[HSE06 hybrid DFT] dolomite-type BaB2TiO6: calculated minimum vertical band gap = 4.357 eV
[HSE06 hybrid DFT] cadmium gallium oxide CdGa2O4 [P-42m]: calculated Eg = 3.11 eV; vs lab value: CdGa2O4 (Fd-3m): band gap 3.5 eV (powder, diffuse reflectance)